{"formula": "MoVZrSi₆", "sg": "P2", "xc": "DFT-r2SCAN", "density of states within about 0.2 eV of the Fermi level [states/eV per atom]": 0.339}
{"formula": "CuAu-ordered GaAlN₂", "xc": "HSE06@PBE", "calculated smallest direct gap [eV]": 4.367}
{"formula": "PbSi₄C₅", "sg": "R3m", "xc": "PET-OMat-S (machine-learned potential)", "bulk modulus [GPa]": 169}
{"formula": "Rb2SBr3I3", "sg": "R3m", "case": "+4.5% shear strain between [0001] and [1-100]", "xc": "DFT (LDA)", "energy relative to the unstrained cell [meV/atom]": 1.208, "shear stress [GPa]": 0.410}
{"formula": "Ag", "case": "+1.2% uniaxial strain parallel to [110]", "xc": "PET-OMAD-S (machine-learned potential)", "volume [Å³/atom]": 16.7, "measured": "unstrained Ag (Fm-3m): volume 16.87 Å³/atom (diffraction)"}
{"formula": "AlWN₂", "sg": "P3m1", "xc": "AM05", "volume [Å³/atom]": 11.0}
{"formula": "Al₂GeSiO₇", "sg": "Cm", "xc": "GW (G0W0@PBE)", "calculated band gap [eV]": 6.22}
{"formula": "Ga₅P₄Sb", "sg": "Imm2", "xc": "PET-MAD-S 1.6 (machine-learned potential)", "volume [Å³/atom]": 21.7}
{"formula": "InAuCa₆", "sg": "C2/m", "xc": "r2SCAN+rVV10", "calculated band gap [eV]": 0.00}
{"formula": "KLiTe", "sg": "P4/nmm", "case": "-1.5% biaxial strain in the (001) plane", "xc": "HSEsol", "calculated smallest direct gap [eV]": 3.273}
{"formula": "MoWS₃Se", "sg": "P3m1", "case": "-3.6% uniaxial strain parallel to [0001]", "xc": "PET-OMat-S+D3(BJ) (machine-learned potential)", "energy relative to the unstrained cell [meV/atom]": 5.005, "uniaxial stress, positive in tension [GPa]": -2.666}
{"formula": "CsGeBrI₂", "sg": "P4/mmm", "case": "in the CsGeClI₂ lattice", "xc": "DFT-PBEsol", "remark": "without LO-TO splitting", "top optical phonon [cm-1]": 117}
{"formula": "CdPb₃Se₄", "sg": "C2/m", "case": "+3% biaxial strain parallel to (100)", "xc": "GFN1-xTB (tight binding)", "energy relative to the unstrained cell [meV/atom]": 10.51, "mean in-plane stress, positive in tension [GPa]": 2.170}
{"formula": "MoSSe", "sg": "P-6m2", "case": "-0.75% biaxial strain in the (0001) plane", "xc": "GFN1-xTB (tight binding)", "remark": "doubtful: it relaxed to a cell whose proportions differ from the given one's by over 8%", "volume [Å³/atom]": 18.7}
{"formula": "K2Ge2Si2O7", "sg": "P-3m1", "xc": "DFT-PBE", "energy of formation [eV/atom]": -2.20}
{"formula": "HgZnSn2O6", "sg": "R3", "case": "+1.2% biaxial strain in the (0001) plane", "xc": "DFT-PBEsol", "calculated smallest direct gap [eV]": 0.515}
{"formula": "ScSe", "sg": "Fm-3m", "case": "on the lattice of ScS", "xc": "DFT-PBE", "bulk modulus [GPa]": 147}
{"formula": "CuS", "sg": "P42/mmc", "case": "at 20 GPa", "xc": "DFT-r2SCAN", "mean Fermi velocity [10⁵ m/s]": 6.874}
{"formula": "MoZr₂N₃", "sg": "Immm", "xc": "SevenNet-l3i5 (machine-learned potential)", "remark": "without LO-TO splitting", "top optical phonon [cm-1]": 501}
{"formula": "PtAg3Sn4", "sg": "P2/m", "xc": "DFT (LDA)", "density of states within about 0.2 eV of the Fermi level [states/eV per atom]": 0.360}
{"formula": "InAlAsBi", "sg": "Pmm2", "case": "-1% biaxial strain parallel to (100)", "xc": "DFT-PBEsol", "energy relative to the unstrained cell [meV/atom]": 1.835, "mean in-plane stress, positive in tension [GPa]": -0.979}
{"formula": "Zn₂CaAs₂", "sg": "P3̄m1", "xc": "DFT-PBE", "energy of formation [eV/atom]": -0.65}
{"formula": "Bi₈Te₉", "sg": "R3̄m", "case": "+1.5% biaxial strain parallel to (0001)", "xc": "PBE+D3(BJ)", "strain normal to the (0001) plane [%]": -1.683}
{"formula": "monoclinic CsH₂PO₄", "sg": "P2₁/m", "case": "+1.5% biaxial strain parallel to (001)", "xc": "revPBE+D3(BJ)", "mean electron mass [m_e]": 0.48}